Computed values

At the DFT-r2SCAN level, AgF6Nb (space group #12) shows a gap slope with pressure of 210 meV/GPa, a computed gap slope with log volume of -0.64 eV, a computed least direct gap slope with log volume of -0.38 eV and a hydrostatic bulk modulus of 3.0 GPa.
At the DFT-r2SCAN level, CsRbZnSn (space group P21/m) shows a gap slope with pressure of -99.2 meV/GPa, a computed gap slope with log volume of 1.33 eV, a computed least direct gap slope with log volume of 1.36 eV and a hydrostatic bulk modulus of 13.4 GPa.
In experiments on Lu2O3 (Ia-3), the bulk modulus is 144 GPa (powder, equation of state). According to DFT-r2SCAN, A-type Lu2O3 has a gap slope with pressure of 34.4 meV/GPa, a computed gap slope with log volume of -5.58 eV, a computed least direct gap slope with log volume of -5.58 eV and a hydrostatic bulk modulus of 162 GPa.
According to r2SCAN+rVV10, HgRb6S4 (space group #186) has a gap slope with pressure of 48.1 meV/GPa, a computed gap slope with log volume of -1.07 eV, a computed least direct gap slope with log volume of -1.06 eV and a hydrostatic bulk modulus of 22.3 GPa.
According to DFT-r2SCAN, CaRu2O6 (space group P-31m) has a gap slope with pressure of -8.3 meV/GPa, a computed gap slope with log volume of 0.81 eV, a computed least direct gap slope with log volume of 0.62 eV, a log moment slope with log volume of 0.26 and a hydrostatic bulk modulus of 97.9 GPa.
According to r2SCAN+U, YMo2F11 (space group Ibam) has a gap slope with pressure of 10.9 meV/GPa, a computed gap slope with log volume of -1.10 eV, a computed least direct gap slope with log volume of -1.18 eV, a log moment slope with log volume of 0.10 and a hydrostatic bulk modulus of 101 GPa.
At the r2SCAN+U level, Cr2MoO9Sr3 (space group #164) shows a gap slope with pressure of -17.7 meV/GPa, a computed gap slope with log volume of 3.00 eV, a computed least direct gap slope with log volume of 2.71 eV, a log moment slope with log volume of 0.36 and a hydrostatic bulk modulus of 170 GPa.
At the DFT-r2SCAN level, Zn3Sb4O6F6 (space group I-43m) shows a gap slope with pressure of -57.1 meV/GPa, a computed gap slope with log volume of 4.64 eV, a computed least direct gap slope with log volume of 4.01 eV and a hydrostatic bulk modulus of 81.3 GPa.
At the r2SCAN+rVV10 level, TbTe2Tl (space group #166) (remark: 4f levels left out) shows a gap slope with pressure of -153 meV/GPa, a computed gap slope with log volume of 5.54 eV, a computed least direct gap slope with log volume of 3.79 eV and a hydrostatic bulk modulus of 36.2 GPa.
According to DFT-r2SCAN, Br2Cu2O6Sr2Te (space group #14) has a gap slope with pressure of -7.2 meV/GPa, a computed gap slope with log volume of 0.37 eV, a computed least direct gap slope with log volume of 0.39 eV, a log moment slope with log volume of 0.20 and a hydrostatic bulk modulus of 50.4 GPa.
According to DFT-r2SCAN, La2B4O9 (space group P-1) has a gap slope with pressure of 49.2 meV/GPa, a computed gap slope with log volume of -6.76 eV, a computed least direct gap slope with log volume of -6.60 eV and a hydrostatic bulk modulus of 137 GPa.
According to r2SCAN+rVV10, C9H15N9OZn (space group Cc) has a gap slope with pressure of -32.2 meV/GPa, a computed gap slope with log volume of 0.65 eV, a computed least direct gap slope with log volume of 0.68 eV and a hydrostatic bulk modulus of 20.3 GPa.